Crystal  Space group  System  Functional  Cell volume per atom [Å^3/atom]  experiment
rhombohedral Cr9W4  No. 166  -2.4% biaxial strain parallel to (0001)  r²SCAN+rVV10  12.4  -
orthorhombic CdRb2Ge  No. 63  -  SevenNet-l3i5 (machine-learned potential)  39.4  -
monoclinic Ga2B3N5  No. 8  -  HSE06  7.8  -
tetragonal Ru2NbV3  No. 123  -  SevenNet-l3i5 (machine-learned potential)  14.3  -
tetragonal NbTiBa2O6  No. 123  -  PBEsol  13.1  -
Y2Fe3Al  R-3m  -  PET-OMat-S (machine-learned potential)  16.5  -
trigonal Zn2Li2Sr3As4  No. 164  -  r²SCAN  23.1  -
Na2InAlSe4  I-4  -  PET-OMat-S (machine-learned potential)  29.4  -
tetragonal CuAgTa  No. 129  -  PBEsol  15.3  -
rhombohedral Ga6InN5As2  No. 160  -  r²SCAN  14.9  -
orthorhombic PtNi  No. 38  uniaxially strained by -0.5% along [001]  r²SCAN  13.3  -
Ti3Si4C7  R3m  -  r²SCAN  11.5  -
orthorhombic PtNiW2  No. 25  P = 2 GPa  SOGGA11  14.6  -
ScB12  Fm-3m  -  PET-OMat-S (machine-learned potential)  7.8  volume 7.80 Å³/atom (diffraction)
9R-zinc(II) sulfide  No. 160  -  PBEsol  19.2  ZnS (8-layer polytype, P63mc): volume 19.71 Å³/atom (diffraction)
rhombohedral CrTa7  No. 166  -  SevenNet-l3i5 (machine-learned potential)  17.6  -